DFT results

compound  symmetry  method  result  experiment
silver aluminum sulfide (AgAlS2)  Cmmm  hybrid DFT (HSE06)  formation energy -0.87 eV per atom  -
Br6HfLi2  P-31m  r2SCAN+rVV10  computed band gap 3.57 eV  -
lithium yttrium borohydride (LiY(BH4)4)  P-42m  r2SCAN+rVV10  net magnetic moment 0.00 μB per atom  -
anti-Ruddlesden–Popper Ba4As2O  I4/mmm  DFT (PBE)  net magnetic moment 0.00 μB per atom  -
PbPtZr  F-43m  DFT (r2SCAN)  formation energy -0.88 eV per atom  -
CaEu2F8Li2  I4/mmm  DFT (r2SCAN)  density 5.15 g/cm³; energy above competing phases 85 meV/atom; cohesive energy 5.04 eV/atom  -
strontium sulfate (SrSO4)  I41/a  DD-r2SCANH with spin-orbit coupling  computed band gap 10.29 eV  -
PdCl2  C2/m  DFT (r2SCAN)  volume 24.7 Å³ per atom  PdCl2 (Pnnm): volume 23.33 Å³/atom (diffraction)
ordered Rb0.5Na0.5AuO2  Cmmm  r2SCAN+rVV10  density 6.86 g/cm³; cohesive energy 3.48 eV/atom  -
α-lead dioxide  Pbcn  DFT (PBE)  density 9.21 g/cm³; energy above competing phases 6 meV/atom; cohesive energy 3.85 eV/atom; states at Fermi level 0.08 per eV per atom  density 9.8 g/cm³ (α (columbite), X-ray); PbO2 (P42/mnm): cohesive energy 970.7 kJ/mol (298 K)
Au2Cs4O  Pmma  r2SCAN+rVV10  formation energy -0.62 eV per atom  -
LuRh3In2  P6/mmm  DFT (r2SCAN)  net magnetic moment 0.00 μB per atom  -